DFT results

cubic Rb₂GeF₆
functional: r²SCAN
formation energy from the elements: -3.00 eV atom⁻¹

PON in I2₁2₁2₁
functional: optB86b-vdW
formation energy from the elements: -1.19 eV atom⁻¹
measured: PON (alloy, I-42d): formation enthalpy -371.7 kJ/mol (298 K, high-temperature solution calorimetry in sodium molybdate melt)

AgNbSe₂ in P6₃mc
functional: r²SCAN
formation energy from the elements: -0.69 eV atom⁻¹

Ni₃SiSe in P2₁/m
functional: r²SCAN+rVV10
formation energy from the elements: -0.41 eV atom⁻¹

TiV2O7 in C2/m
functional: r²SCAN
formation energy from the elements: -2.73 eV atom⁻¹

Y₂Hf₅O₁₃ in P1̄
functional: GGA-PBE
formation energy from the elements: -3.46 eV atom⁻¹

UTaN₃ in Cmcm
functional: r²SCAN
formation energy from the elements: -1.50 eV atom⁻¹

GdAuBi in P6₃/mmc
functional: r²SCAN
formation energy from the elements: -0.79 eV atom⁻¹